Simulation summary

La2SiAs in Cmcm, No. 63
functional: r2SCAN
K_0: 66 GPa

Ti5Nb2O14 in P42/mnm
functional: r2SCAN
K_0: 221 GPa

Cd2Sn2As3N in C2, No. 5
functional: r2SCAN
K_0: 66 GPa

perovskite GdTiO3
functional: r²SCAN+rVV10
K_0: 199 GPa

HfTi2O6 in C2/m, No. 12
functional: r²SCAN+rVV10
K_0: 174 GPa

rock-salt thulium bismuthide
functional: r2SCAN
K_0: 61 GPa

MnGe2Se4 in C2/m, No. 12
functional: r²SCAN+rVV10
K_0: 25 GPa

Al31Ge16AsTe16 in P2, No. 3
functional: r2SCAN
K_0: 55 GPa

CuGeAs2 in I-42d, No. 122
functional: r²SCAN+rVV10
K_0: 79 GPa

Sc8Ti9TaB36 in R-3m
functional: r2SCAN
K_0: 233 GPa

Ca(OH)2 in P21/c
functional: r2SCAN
K_0: 56 GPa
measured: Ca(OH)2 (P-3m1): bulk modulus 32.2 GPa (single crystal, Brillouin scattering)

Ti6ON2 in Pnnm, No. 58
functional: r2SCAN
K_0: 205 GPa

Hg2ZnS3 in Cmc21, No. 36
functional: r²SCAN+rVV10
K_0: 68 GPa

Y11FeF36 in P1
functional: r2SCAN
K_0: 123 GPa

Y6Al3O in Cmc21
functional: r2SCAN
K_0: 59 GPa

BiScSe3 in Pnma, No. 62
functional: r²SCAN+rVV10
K_0: 40 GPa